Computed values

Formula  Symmetry  System  measured  Method  Remark  Result
In3Ga2N5  R3m  -  -  HSE06 hybrid DFT  -  calculated smallest direct gap 1.025 eV; hole mass (harmonic mean over directions) 0.272 m_e
CdHg4Se5  Imm2  -  -  r2SCAN meta-GGA  -  volume 29.4 Å³/atom
MgZrPdAg  F-43m  -  -  PET-OMAD-S (machine-learned potential)  -  volume 17.7 Å³/atom
Pd2PtIn3  P-3m1  -  -  HSE06 hybrid DFT  -  density of states within about 0.2 eV of the Fermi level 0.249 states/eV per atom
InAl3PAs3  Pmm2  -  -  evGW@r²SCAN  -  calculated band gap 2.11 eV
RuIn3  P42/mnm  +2% biaxial strain parallel to (110), zero out-of-plane strain  -  DFT (PBEsol)  -  lowest optical phonon at the zone centre (negative if imaginary) 45.17 cm⁻¹
AgZn3InS5  P1  2 GPa  -  DFT (PBEsol)  -  volume 20.4 Å³/atom
Ru5GeSi4  P4/mmm  -  -  DFT (PBEsol)  -  resistivity from phonons at 300 K (in the basal plane) 4.775 μΩ cm; resistivity from phonons at 300 K (along c) 5.526 μΩ cm; electron-phonon coupling constant λ 0.157; electrons' mean free path at 300 K 36.45 nm
SbSeO  I4/mmm  cell parameters taken from SbSO  -  r2SCAN meta-GGA  -  density of states within about 0.2 eV of the Fermi level 0.098 states/eV per atom
ZnAl2SnAs4  I-42m  -  -  r2SCAN meta-GGA  -  hole mass (harmonic mean over directions) 0.179 m_e
RuCo2Ag  P3m1  -  -  r2SCAN meta-GGA  -  lowest optical phonon at the zone centre (negative if imaginary) 62.76 cm⁻¹
BiSbO4  I41/a  -  -  MACE-MPA-0 (machine-learned potential)  -  formation energy -1.46 eV/atom
MgZrIrAl  F-43m  -  -  r²SCAN+rVV10  -  formation energy -0.74 eV/atom
BaGaSi  Pmmm  -  -  optB88-vdW  -  formation energy -0.50 eV/atom
Sr4PBiO  I4mm  -  -  DFT (PBEsol)  -  shear modulus (Hill average) 28.48 GPa; Young's modulus (Hill average) 70.35 GPa; elastic constant C11 87.63 GPa; elastic constant C12 27.85 GPa; elastic constant C13 22.71 GPa
RbTaF3  Pm-3m  -  -  AM05  -  calculated band gap 0.00 eV
Ca3InO  Pm-3m  -  -  SevenNet-0 (machine-learned potential)  -  shear modulus (Hill average) 30.18 GPa; Young's modulus (Hill average) 75.75 GPa; elastic constant C11 82.44 GPa; elastic constant C12 36.04 GPa; elastic constant C44 35.99 GPa; Poisson's ratio (Hill average) 0.255
HP1-SiS2  P21/c  -  SiS2 (Ibam): formation enthalpy -0.8658 eV/atom (298 K)  r²SCAN+D3(BJ)  -  formation energy -0.83 eV/atom
La2Al2SeS3  Pm  -  -  PET-OMat-S (machine-learned potential)  -  volume 22.4 Å³/atom
SnHgBe2Te4  P3m1  -  -  r2SCAN meta-GGA  without LO-TO splitting  highest zone-center phonon 429 cm-1
HgCdC4N4S4  I-4  -  a = 11.487 Å (X-ray diffraction), density 3.25 g/cm³ (calculated from X-ray cell)  r2SCAN meta-GGA  -  lattice constant a 11.62 Å; density 3.160 g/cm³; mean distance to the nearest neighbour 1.476 Å; shortest distance from N to its first shell of neighbours 1.166 Å; longest distance from N to its first shell of neighbours 1.166 Å
La2Cu4Zn3Hg  C222  -  -  DFT (PBEsol)  -  formation energy -0.21 eV/atom
Ga3TeSe2  Cm  -  -  PET-OMAD-S+D3(BJ) (machine-learned potential)  -  shear modulus (Hill average) 20.19 GPa; Young's modulus (Hill average) 50.58 GPa; Poisson's ratio (Hill average) 0.253
YScCu  P4/nmm  -  -  MACE-MPA-0 (machine-learned potential)  -  elastic constant C44 23.98 GPa; Poisson's ratio (Hill average) 0.360; longitudinal speed of sound in a polycrystal 4.583 km/s; transverse speed of sound in a polycrystal 2.140 km/s; elastic Debye temperature 251.7 K
CdCl2  P-3m1  -  CdCl2 (R-3m): volume 24.94 Å³/atom (diffraction)  rev-vdW-DF2  -  volume 25.1 Å³/atom
2H-BaNiO3  -  +1.5% biaxial strain parallel to (10-10), zero out-of-plane strain  -  r2SCAN meta-GGA  -  mean distance to the nearest neighbour 2.068 Å; shortest distance from Ba to its first shell of neighbours 2.833 Å; longest distance from Ba to its first shell of neighbours 3.061 Å
MgZn3O4  Cmmm  uniaxially strained by -2.4% along [100]  -  DFT (PBEsol)  -  volume 9.5 Å³/atom
Cu2CdSiSeTe3  Cm  -  -  HISS  -  volume 26.5 Å³/atom
YAuSe2  R-3m  cell parameters taken from YAuS2  -  r2SCAN meta-GGA  -  mean distance to the nearest neighbour 2.410 Å; mean distance from the Se site to its first shell of neighbours 2.303 Å
TlCdFBr2  P21/m  under biaxial strain of -1% in the (001) plane  -  r²SCAN+rVV10  -  lattice constant a 7.854 Å; lattice constant b 4.001 Å; lattice constant c 8.901 Å; density 6.206 g/cm³; mean distance to the nearest neighbour 2.500 Å; shortest distance from Br to its first shell of neighbours 2.712 Å
Pb2MgSnTe4  R3m  -  -  HSE06 hybrid DFT  -  lowest optical phonon at the zone centre (negative if imaginary) 34.65 cm⁻¹
4H hexagonal Ag  -  +2.4% axial strain along [11-20] at fixed cross-section  -  GFN1-xTB (tight binding)  -  lowest optical phonon at the zone centre (negative if imaginary) 44.63 cm⁻¹